DFT results

[r2SCAN] Dy2Ni2In (space group Cmmm): hyperbolic bandwidth = 0.00 eV, average interband ε₂ between 800 and 2500 nm = 35
[r2SCAN+U] Cs2UF6 (space group P-3m1): number of electrons in occupied 5p states per Cs atom = 5.9, cesium 5p band centre (filled states only, valence band top at zero) = -8.23 eV, number of electrons in occupied 6d states per U atom = 1.2, uranium 6d band centre (filled states only, valence band top at zero) = -5.77 eV, number of electrons in occupied 5f states per U atom = 2.7, uranium 5f band centre (filled states only, valence band top at zero) = -1.42 eV
[r2SCAN+rVV10] C13H12O3 (space group P21): energy spacing of the two uppermost valence bands = 0.00 eV
[r2SCAN] Ba2Zn5Si (space group Cmcm): average volume per atom = 23.3 Å³/atom
[r2SCAN+rVV10] Sc5SnTe5 (space group C2/m): total DOS at the Fermi energy calculated with SOC = 0.27 per eV per atom
[r2SCAN] zincblende ZnS (space group F-43m): C11 = 107 GPa, C12 = 64.1 GPa, C44 = 50.1 GPa; vs observed: C11 98.1 GPa (zinc blende), C12 64.4 GPa (zincblende), C44 46.1 GPa (at room temperature, on a single crystal)
[r2SCAN+U] Fe7W(PO4)12 (space group P1): total spin magnetic moment with spin-orbit coupling = 10.00 μB per formula unit
[r2SCAN] Sc2NiRu5B2 (space group P4/mbm): hyperbolic bandwidth = 0.00 eV, average interband ε₂ between 800 and 2500 nm = 55